Computed values

TlPbF3 (thallium lead fluoride) (space group Pm-3m) | r²SCAN+rVV10 | crystallographic density Dx: 7.28 g cm⁻³ | energy relative to the most stable decomposition products: 151 meV atom⁻¹ | cohesive energy of the solid: 3.78 eV per atom
Li5CuO3 (lithium copper oxide) (space group Imm2) | r²SCAN+U | shear modulus μ: 56 GPa | modulus of elasticity in tension: 141 GPa
TaW4H (space group Cmcm) | r²SCAN+D4 | crystallographic density Dx: 18.15 g cm⁻³ | energy relative to the most stable decomposition products: 173 meV atom⁻¹ | density of states at the Fermi level: 0.33 per eV per atom
Pb2Pd3O9 (space group I23) | r²SCAN | bulk modulus B0: 64 GPa
α-GeSe (space group Pnma), temperature: 300 | r²SCAN+rVV10 | c-axis lattice thermal conductivity at 300 K from the Boltzmann transport equation with r2SCAN: 3.67 W m-1 K-1; vs expt.: thermal conductivity 2.2 W/(m K) (polycrystal, 300 K)
BaAg9 (space group P-31m), (11-22) surface | r²SCAN | surface energy per unit area: 0.73 J/m2
Hf7Cu10 (space group Cmce) | r²SCAN | bulk modulus B0: 147 GPa
GeTe (space group P63mc) | r²SCAN+rVV10 | crystallographic density Dx: 4.94 g cm⁻³ | energy relative to the most stable decomposition products: 223 meV atom⁻¹ | cohesive energy of the solid: 3.11 eV per atom; vs expt.: GeTe (R3m): density 6.2 g/cm³ (approximate), cohesive energy 589 kJ/mol (heats of formation)
CaFe2O4-type SrSc2O4 | r²SCAN | average volume per atom: 12.5 Å³ per atom
MgGeAs2 (space group Pna21) | r²SCAN | net magnetization: 0.00 μ_B/atom
PdTe3 (palladium telluride) (space group R-3m) | r²SCAN+rVV10 | ΔHf: -0.16 eV per atom
MoO3 (space group Pmc21) | r²SCAN+U | bulk modulus B0: 34 GPa